Computed values

Formula	Symmetry	System	Functional	Remark	Calculated band-gap energy [eV]	measured
Cu2Fe2Te3S	C2	-	HSE06	not the ground state	0.00	-
monoclinic Cl2 Sn1	C2/m, monoclinic	-	RS-DDH+SOC	-	3.18	Cl2 Sn1 (Pnma): band gap = 3.9 eV (300 K, diffuse reflectance)
Rh2O3(II)-type Ga2O3	-	-1% uniaxial strain along [001]	evGW0@PBEsol	-	4.55	unstrained Ga2O3 (C2/m): band gap = 4.9 eV (bulk)
trigonal C4 Si3 Ti1	P3m1, trigonal	+2.4% uniaxial strain along [1-100]	TASK	-	1.43	-